DFT results

r²SCAN predicts that Mo₉V in #83 has an E_form of -0.05 eV atom⁻¹.

DD-RSH-CAM with spin-orbit coupling predicts that Cd5S4Cl2 in Cm has a calculated excess of the smallest direct bandgap over the fundamental bandgap at the DD-RSH-CAM level of 0.00 eV.

GGA-PBE gives SnLaP₂ in #129 a V/N of 26.2 Å³/atom.

HSE gives Pd₃Ni₂Na₂S₆ in #71 a calculated energy band gap of 1.13 eV.

HSE predicts that scheelite NbLaO₄ has a calculated direct band gap of 5.84 eV. In the lab, NbLaO4 (monoclinic fergusonite, C2/c) shows a band gap of 4.35 eV (powder, UV-vis diffuse reflectance).

r²SCAN gives PbAgNa₂F₈ in #75 a density ρ of 5.46 g/cm3, a ΔE vs. competing phases of 77 meV per atom and a crystal binding energy relative to isolated atoms of 3.43 eV atom⁻¹.

r2SCAN, from the elastic constants predicts that KLi(NO3)2 in R-3 has a compressional wave speed in the polycrystal of 4.57 km/s, a v_t (polycrystal) of 2.41 km/s and a θ_D from the elastic constants C_ij of 328 K.

r²SCAN predicts that FeMnSi in #62 has a density ρ of 6.28 g/cm3, a ΔE vs. competing phases of -25 meV per atom, a crystal binding energy relative to isolated atoms of 4.54 eV atom⁻¹ and a DOS at the Fermi level of 0.29 per eV per atom.

r²SCAN gives spinel LiTi2O4 in Fd-3m an E_form of -3.12 eV atom⁻¹.

r2SCAN+U predicts that Fe₄HoBaO₇ in #5 has an E_form of -2.24 eV atom⁻¹.

r2SCAN+rVV10 gives Na2GeN2 in C2/c a V/N of 13.6 Å³/atom.

r²SCAN predicts that Zr8O in P-3m1 has a density ρ of 6.56 g/cm3, a crystal binding energy relative to isolated atoms of 5.95 eV atom⁻¹ and a DOS at the Fermi level of 1.089 per eV per atom.

r²SCAN predicts that MgTe₂ in #58 has an E_form of -0.67 eV atom⁻¹.

r²SCAN predicts that Ru2TaIn in Fm-3m has a net magnetization of 0.00 μB per atom.

r²SCAN gives Au₃IrLu₄ in #6 (non-spin-polarized) an E_form of -0.95 eV atom⁻¹.

r²SCAN predicts that ordered Cs₀.₅Rb₀.₅At in #141 has a V/N of 58.9 Å³/atom.